Simulation summary

- AgAl6 [C2/m, no. 12], neutral Al vacancy (next to 1 Ag and 11 Al), 28-atom host supercell: PBEsol density of states within about 0.4 eV of the Fermi level 0.419 states/eV per atom
- WMoSi4 [Cmmm], (010) surface, 7.8 Å film: PBEsol work function 4.46 eV
- In4GaAlP6 [Pm]: PBE lattice constant a 7.116 Å, lattice constant b 4.100 Å, lattice constant c 10.05 Å
- gamma-GaSe [R3m], sheet, 2 layers: vdW-DF electron affinity 3.97 eV [experiment: GaSe (phase not stated): electron affinity 3.35 eV]
- Sn3Si [P-4m2, no. 115]: BLYP energy of mixing from Si and Sn in the Fd-3m structure 123.8 meV/atom
- YAlO3 [R-3c, no. 167]: PBEsol volume 10.0 Å³/atom [experiment: YAlO3 (P63/mmc): volume 12.34 Å³/atom (diffraction)]
- hcp Sr [P63/mmc]: PET-OMat-S (machine-learned potential) volume 54.8 Å³/atom [experiment: Sr (Fm-3m): volume 56.32 Å³/atom (diffraction)]
- SnGeS2 [Pmc21, no. 26], sheet, 3 ML: HSE06@PBE (remark: doubtful) electron affinity 2.96 eV
- TaNbN [P3m1, no. 156], (11-20) face, d_slab = 4.6 Å: PBEsol surface energy 2.92 J/m2
- InAl2Sb3 [I-4m2], (100) surface, 8.9 Å film: PBEsol ionization potential 4.76 eV
- InGa2Al3N6 [Cm, no. 8], substitutional Ge impurity at the Al site (site 3 of 3), doped with 16.7% germanium: PBE lattice constant a 12.03 Å, lattice constant b 3.236 Å, lattice constant c 7.712 Å, mean distance from the doped site to its 4 nearest neighbours 1.945 Å, change in volume per atom 1.986 %
- GaP3O9 [Cc, no. 9]: LDA volume 11.6 Å³/atom
- Sb4SeTe5 [Cm], (010) surface, 8.5 Å film: PBE surface energy 0.21 J/m2
- rh-In2O3, (0001) face, d_slab = 12.1 Å: PBEsol ionization potential 6.40 eV [experiment: In2O3 (Ia-3): ionisation energy 8.15 eV]
- TiSn3Se8 [P-3m1, no. 164], neutral Se vacancy (site 1 of 4), 36-atom host supercell: r2SCAN0 calculated widest gap near the Fermi level 1.376 eV, calculated gap between filled and empty levels 1.376 eV
- PbCdTe2 [R-3m], (11-20) surface, 4.4 Å film: PBEsol ionization potential 4.85 eV